[PBEsol] trigonal BAl2As3 (space group P3m1, #156) (remark: without LO-TO splitting): highest Γ-point phonon frequency = 628 cm^-1
[PBEsol] cubic TiSi (titanium monosilicide) (space group Fm-3m, #225) (remark: without LO-TO splitting): highest Γ-point phonon frequency = 412 cm^-1
[PET-MAD-S 1.6 (machine-learned potential)] rhombohedral ordered Cd0.5Zn0.5S (space group R3m, #160) (remark: without LO-TO splitting): highest Γ-point phonon frequency = 329 cm^-1
[PBEsol] B2 TiRu (space group Pm-3m), at 9 GPa (remark: without LO-TO splitting): highest Γ-point phonon frequency = 251 cm^-1
[Stillinger-Weber (force field)] wurtzite ZnS (space group P63mc), +0.5% uniaxial strain along [0001] (remark: without LO-TO splitting): highest Γ-point phonon frequency = 473 cm^-1 [lab value: unstrained ZnS (F-43m): highest zone-centre phonon = 277.5 cm⁻¹ (16 K, Raman scattering)]
[SevenNet-l3i5 (machine-learned potential)] alpha-titanium, -0.8% (0001) biaxial strain (remark: without LO-TO splitting): highest Γ-point phonon frequency = 107 cm^-1
[PBEsol] rhombohedral Ti3W3Al2 (space group R32, #155) (remark: without LO-TO splitting): highest Γ-point phonon frequency = 338 cm^-1
[PBEsol] tetragonal NbRuGa2 (space group I-4m2, #119) (remark: without LO-TO splitting): highest Γ-point phonon frequency = 243 cm^-1
[PBEsol] α-rhombohedral elemental boron, under an applied pressure of 10 GPa (remark: without LO-TO splitting): highest Γ-point phonon frequency = 1239 cm^-1
[PBEsol] tetragonal HfNb2N3 (space group I4/mmm, #139) (remark: without LO-TO splitting): highest Γ-point phonon frequency = 608 cm^-1
[PBEsol] tetragonal InAl2AsSb2 (space group I-4m2, #119) (remark: without LO-TO splitting): highest Γ-point phonon frequency = 331 cm^-1
[PBEsol] antiperovskite Sc3InN (remark: without LO-TO splitting): highest Γ-point phonon frequency = 490 cm^-1
[PBEsol] hexagonal gallium(III) nitride (remark: without LO-TO splitting): highest Γ-point phonon frequency = 677 cm^-1 [lab value: highest zone-centre phonon = 692 cm⁻¹ (300 K, inelastic x-ray scattering)]
[PET-OMAD-S (machine-learned potential)] NiAs-type TiAs (space group P63/mmc) (remark: without LO-TO splitting): highest Γ-point phonon frequency = 280 cm^-1
[PET-OMAD-S (machine-learned potential)] ScInN2 (space group P-4m2) (remark: without LO-TO splitting): highest Γ-point phonon frequency = 586 cm^-1
[PBEsol] cubic HgF2 (mercury(II) fluoride) (space group Fm-3m, #225), under uniaxial strain of -1.6% in the [111] direction (remark: without LO-TO splitting): highest Γ-point phonon frequency = 240 cm^-1
[PBEsol] rock-salt NaBr (space group Fm-3m), +3% biaxial strain in the (111) plane (remark: without LO-TO splitting): highest Γ-point phonon frequency = 131 cm^-1 [lab value: NaBr (Fm-3m): highest zone-centre phonon = 135 cm⁻¹ (film, far-infrared transmission)]
[PBEsol] WC-type niobium mononitride (remark: without LO-TO splitting): highest Γ-point phonon frequency = 548 cm^-1
[PBEsol] cubic LiMgRhSn (space group F-43m, #216) (remark: without LO-TO splitting): highest Γ-point phonon frequency = 372 cm^-1
[PET-OMAD-S (machine-learned potential)] trigonal ordered Sn0.25Si0.75 (space group P3m1, #156) (remark: without LO-TO splitting): highest Γ-point phonon frequency = 455 cm^-1
[LDA] KLiTe (space group P4/nmm) (remark: without LO-TO splitting): highest Γ-point phonon frequency = 347 cm^-1
[PBEsol] hexagonal Rh3Cu (space group P-6m2, #187) (remark: without LO-TO splitting): highest Γ-point phonon frequency = 258 cm^-1
[PET-OMat-S (machine-learned potential)] cubic Ti3NbN4 (space group Pm-3m, #221) (remark: without LO-TO splitting): highest Γ-point phonon frequency = 553 cm^-1
[PET-OMAD-S (machine-learned potential)] alpha-lithia (remark: without LO-TO splitting): highest Γ-point phonon frequency = 536 cm^-1 [lab value: highest zone-centre phonon = 520 cm⁻¹ (antifluorite, powder, Raman spectroscopy)]